compound & symmetry & theory & result & experiment \\
\hline
LiBH4 & Pnma & r2SCAN+D4 & formation energy -0.38 eV/atom & formation enthalpy = -200 kJ/mol \\
CsCl-type CsAu & Pm-3m & HSE & lattice constant a 4.381 Å & a = 4.263 Å (CsCl type) \\
AlB2-type NbB2 & P6/mmm & r2SCAN+rVV10 & formation energy -0.77 eV/atom & formation enthalpy = -255.9 kJ/mol, or -0.8841 eV/atom (298 K, fluorine bomb calorimetry) \\
rocksalt BaSe & - & BLYP & TO phonon at Γ 92.0 cm⁻¹ & zone-centre TO phonon = 100 cm⁻¹ \\